Computed values

In the lab, PdZr (Cm) shows a formation enthalpy of -122.6 kJ/mol (high-temperature mixing calorimetry at 1400 K).
Q: What does r²SCAN give for PdZr in Cmcm?
A: The formation energy from the elements is -0.68 eV/atom.

In the lab, AgSc (Pm-3m) shows a volume of 19.86 Å³/atom (diffraction).
Q: What does optB86b-vdW give for B2 AgSc?
A: The atomic volume is 19.6 A^3/atom.

Task: estimate the LDA result for GdAg2 in I4/mmm (remark: in its own antiferromagnetic order).
Answer: net magnetization 0.00 μB/atom

In the lab, Ag8GeS6 (Pna21) shows a formation enthalpy of -288 kJ/mol (at 298 K, by electromotive force measurements).
Task: estimate the PBE0 result for Ag8GeS6 in Pna21.
Answer: formation energy from the elements -0.25 eV/atom

Experiment gives K2SO4 (Pnma) a volume of 15.22 Å³/atom (100 K, diffraction).
Q: What does MS2 give for orthorhombic potassium sulphate?
A: The atomic volume is 15.5 A^3/atom.

Experimentally, Al20LaV2 (Fd-3m) has a Debye temperature of 510 K (calorimetric, approximate value, specific heat).
Q: What does r2SCAN+rVV10 give for Al₂₀LaV₂ in Fd-3m?
A: The longitudinal velocity of sound is 7.43 km/s, the transverse elastic wave velocity is 4.43 km/s and the Debye temperature T_D is 573 K.

Task: estimate the PBE+U result for rock-salt chromium mononitride (remark: in its own antiferromagnetic order).
Answer: net magnetization 0.00 μB/atom

Task: estimate the optB86b-vdW result for CeP₂S₇Tl₂ in P2₁/c.
Answer: net magnetization 0.08 μB/atom

Task: estimate the GLLB-SC result for Tl2BiP2S7 in C2/c (on the r2SCAN+rVV10 structure).
Answer: computed E_g 3.52 eV

In experiments on O6RbScSe2 (P63mc), a = 5.593, c = 12.233 Å (298 K, diffraction).
Q: What does r2SCAN+D4 give for O₆RbScSe₂ in P6₃mc?
A: The a-axis lattice constant is 5.614 Å and the c is 12.010 Å.

Q: What does HSE06+D3 give for rubidium chlorate in R3m (remark: the highest polar mode's)?
A: The TO(Γ) frequency is 1000 cm⁻¹.

Measurements on Ba2InSbSe5 (Cmc21) find a = 4.305, b = 18.968, c = 13.034 Å (153 K, diffraction, on the paper's own axes).
Task: estimate the r2SCANh result for Ba₂InSbSe₅ in Cmc2₁.
Answer: a-axis lattice constant 4.313 Å, b lattice parameter 19.195 Å and c 13.261 Å

Q: What does PBEsol, harmonic, on the crystal relaxed again in that give for Li3NiCoMnO6 in C2 (remark: without LO-TO splitting)?
A: The highest Γ-point phonon frequency is 579 cm⁻¹.

Experimentally, MnB4 (C2/m) has a volume of 7.33 Å³/atom (diffraction).
Task: estimate the HSEsol result for manganese tetraboride in P2₁/c.
Answer: atomic volume 7.0 A^3/atom

Q: What does revTPSS give for Heusler GaNbNi₂?
A: The atomic volume is 12.9 A^3/atom.

Q: What does r2SCAN+D3 give for Al₃CeNi₂ in P6/mmm?
A: The Ce spin magnetic moment m_s is 0.53 μ_B.